Calculated properties

ZnInPTe (R3m) / vdW-DF2 / computed E_gap 0.00 eV
SrMgZnGa2 (I-4m2) / PBEsol / computed E_gap 0.00 eV
Cu2HgSnS4 (I-42m), -1.5% isotropic strain within the (001) plane / r2SCAN / computed E_gap 0.00 eV; vs experiment: unstrained Cu2HgSnS4 (I-42m): optical gap = 0.9 eV (at an unstated temperature)
BaVNiP2 (I-4m2), +1.6% biaxial strain in the (110) plane, other dimensions held / HSE06 / computed E_gap 0.00 eV
stannite Cu2ZnSiTe4 (I-42m) / B3LYP / computed E_gap 1.26 eV; vs experiment: band gap = 1.47 eV (stannite, 300 K, direct)
ordered Mg0.5Zn0.5Se0.5S0.5 (P1), +2.4% isotropic strain within the (001) plane / HSE06 / computed E_gap 2.85 eV
magnesium cyanamide (MgCN2) (R-3m) / evGW0@PBEsol / computed E_gap 6.27 eV
rhombohedral aluminum carbide, (11-20)-plane biaxial strain: +1.5%, cell clamped out of plane / r2SCAN / computed E_gap 1.60 eV; vs experiment: unstrained Al4C3 (R-3m): band gap = 3.0 eV (approximate value)
ordered SrZn1.5Cd0.5O3 (C2), in the Ba2Zn3CdO6 lattice / GW (G0W0 from PBEsol) / computed E_gap 1.85 eV
BaZnOPo (P6_3mc) / PBEsol / computed E_gap 1.01 eV
Ge3O4 (P2_1/c) / LDA / computed E_gap 2.35 eV
CaMgAu2 (P4/mmm), under +2.4% shear between [100] and [001] / HSE06 / computed E_gap 0.00 eV
Ba2HfSe4 (I4/mmm) / OFR2 / computed E_gap 0.60 eV
ordered In0.5Al2.5N2As (R3), +1.6% isotropic strain within the (0001) plane / GW (G0W0 from r2SCAN) / computed E_gap 1.98 eV
Cd4Hg2S4TeSe (P1) / LDA / computed E_gap 0.00 eV
GaAl2BN4 (I-42m), -3% isotropic strain within the (001) plane / HSE06 / computed E_gap 4.59 eV
Cs2TlInTe2 (Pm) / r2SCAN+SOC / computed E_gap 1.21 eV
LiAuP2 (C2/m) / PBEsol+D3(BJ) / computed E_gap 0.35 eV
KZnSH (R-3m) / HSE06 / computed E_gap 3.64 eV
Ga7AlS8 (P3m1), -1% uniaxial strain along [11-20] / DD-RSH-CAM / computed E_gap 2.53 eV
ordered Sn0.5Ge0.5 (P6_3mc) / PBEsol+SOC / computed E_gap 0.00 eV
YLuPAsO8 (I-4m2) / PBEsol / computed E_gap 4.28 eV
Mg5HgO6 (P4/mmm) / revTPSS / computed E_gap 0.00 eV
ScIn2N3 (P3m1), +1% isotropic strain within the (0001) plane / DD-RSH-CAM / computed E_gap 1.50 eV
CuAg4In3 (P-6m2) / HSEsol / computed E_gap 0.00 eV
Zn2Pb3Te5 (I-4m2), on the lattice of Zn2Hg3Te5 / PBEsol / computed E_gap 0.00 eV
InGa3Al2As6 (Pmm2), in the InGa3Al2P6 lattice / r2SCAN / computed E_gap 1.31 eV
Rb2AlF6 (P-3m1), in the K2AlF6 lattice / PBEsol / computed E_gap 0.00 eV
RuPt (P4/mmm), in the FePt lattice / HISS / computed E_gap 0.00 eV
Hf3ZrC2N2 (P4/mmm) / MS0 / computed E_gap 0.00 eV
Sc2TiPd3 (Cmmm) / PBEsol+DMFT / computed E_gap 0.00 eV
VInF3 (Pm-3m) / WC (remark: doubtful: the gap is so narrow that the bands may be crossed or inverted) / computed E_gap 0.14 eV